Computed values

| Formula | Space group | System | Theory | Remark | Result | measured |
|---|---|---|---|---|---|---|
| Y2NiP | Amm2, orthorhombic | - | DFT (PBEsol) | - | ν (Hill average) 0.256; polycrystalline longitudinal elastic wave velocity vl 5.483 km/s; aggregate shear-wave velocity VS 3.141 km/s; Debye characteristic temperature from elastic data 385.3 K | - |
| PbN3Cl | P21/m | +2.4% uniaxial strain along [001] | r2SCAN meta-GGA | - | longest Cl bond length in the first coordination shell 3.558 Å; average lateral strain -0.721 % | - |
| Ag6TeS6 | R-3m, rhombohedral | - | DFT (PBEsol) | - | calculated band gap Eg 0.00 eV | - |
| Zr6Ag3AlIn2 | Cmmm, orthorhombic | - | r2SCAN meta-GGA | - | mass per unit volume 7.670 g/cc; ⟨dNN⟩ 3.018 Å; lattice parameter a 4.400 Å; length of lattice vector b 13.20 Å; c-axis lattice parameter 8.408 Å; average bond length from Al to its 12 closest atoms 3.070 Å | - |
| Sr2WMoO8 | I-4, tetragonal | - | MGGAC | - | harmonic average of the effective mass of holes over crystal directions 2.659 m_0 | - |
| Cs2Sr2SbAs | P4mm, tetragonal | - | PET-OMAD-S (machine-learned potential) | - | average volume per atom 42.9 Å³ per atom | - |
| Ta3Sn | P4/mmm, tetragonal | - | r2SCAN meta-GGA | - | density of states within about 0.2 eV of the Fermi energy 0.786 states/eV per atom; average vF 3.331 10⁵ m/s; direction-averaged Drude plasma frequency 4.078 eV; unscreened plasma energy in the basal plane 3.775 eV; unscreened plasma frequency along c 4.624 eV; orientation-averaged ρλ product 11.69 10⁻¹⁶ Ω m² | - |
| In2SSe2 | C2/m, monoclinic | - | DFT (PBEsol) | - | me* 0.51 m_0 | - |
| YZrC2 | P4/mmm, tetragonal | - | MACE-MPA-0 (machine-learned potential) | - | Hill-averaged shear modulus GH 105.8 GPa; E_Hill 261.1 GPa; elastic stiffness constant C11 309.9 GPa; elastic stiffness constant C12 94.35 GPa; elastic stiffness constant C13 89.75 GPa; elastic stiffness constant C33 305.9 GPa | - |
| Lu3Si2N3O4 | I-4m2 | - | MACE-MPA-0 (machine-learned potential) | - | Hill-averaged shear modulus GH 118.8 GPa; E_Hill 304.0 GPa; elastic stiffness constant C11 361.4 GPa; elastic stiffness constant C12 170.4 GPa; elastic stiffness constant C13 180.6 GPa; elastic stiffness constant C33 295.7 GPa | - |
| NaCuHgSnS4 | I-4, tetragonal | - | HSE06 hybrid DFT | - | calculated min. direct gap 1.308 eV; harmonic average of the effective mass of holes over crystal directions 0.559 m_0 | - |
| MgSc3FeCo | I4/mmm | - | DFT (PBEsol) | doubtful: two programs disagree under PBEsol | density of states within about 0.4 eV of the Fermi energy 0.655 states/eV per atom | - |
| Ti2Zr2GeSi | P4mm, tetragonal | - | DFT (PBEsol) | - | min. optical phonon freq. at Γ (imag. as negative) 115.9 1/cm; phonon contribution to the basal-plane electrical resistivity at room temperature 39.04 micro-ohm cm; phonon-limited resistivity along the c axis at room temperature 43.17 micro-ohm cm; electron-phonon coupling strength λ 0.474; electron MFP at room temperature 4.258 nm | - |
| BeZn2S2Se | P3m1, trigonal | - | PET-MAD-S 1.6 (machine-learned potential) | - | elastic stiffness constant C44 35.00 GPa; ν (Hill average) 0.280; polycrystalline longitudinal elastic wave velocity vl 5.506 km/s; aggregate shear-wave velocity VS 3.042 km/s; Debye characteristic temperature from elastic data 379.1 K | - |
| 1T-TiTe2 | - | uniaxial strain ε = +1.5% along [1-100] | rVV10 | - | calculated band gap Eg 0.00 eV | unstrained TiTe2 (P-3m1): band gap = 0 eV (metallic, no gap) |
| CuInTe2 | R3m, rhombohedral | - | PBEsol+D3(BJ) | - | density of states within about 0.2 eV of the Fermi energy 0.121 states/eV per atom | - |
| Zr2SSe2Te | P3m1, trigonal | - | BEEF-vdW | - | calculated band gap Eg 0.00 eV | - |
| TiAgZnAl | F-43m, cubic | - | SevenNet-l3i5 (machine-learned potential) | - | average volume per atom 16.2 Å³ per atom | - |
| Y2ScInN4 | I4/mmm, tetragonal | - | HSE06 hybrid DFT | - | calculated band gap Eg 1.56 eV | - |
| YNi4Ga | Cmmm, orthorhombic | at the lattice parameters of YNi4Si | LDA (VWN) | - | density of states within about 0.2 eV of the Fermi energy 0.506 states/eV per atom | - |
| RbScF2BrCl | I4/mmm, tetragonal | - | HSE06 hybrid DFT | - | bulk modulus 41 GPa | - |
| SrAgIn2Ge | I4mm, tetragonal | - | DFT (PBEsol) | - | min. optical phonon freq. at Γ (imag. as negative) 64.35 1/cm | - |
| CsRbAu2Se2 | Amm2 | - | mBEEF | - | average volume per atom 37.3 Å³ per atom | - |
| Sr3Bi2Se6 | R-3m, rhombohedral | - | DFT (PBEsol) | doubtful: it includes the strain energy of another functional's geometry | formation energy per atom -1.27 eV/atom | - |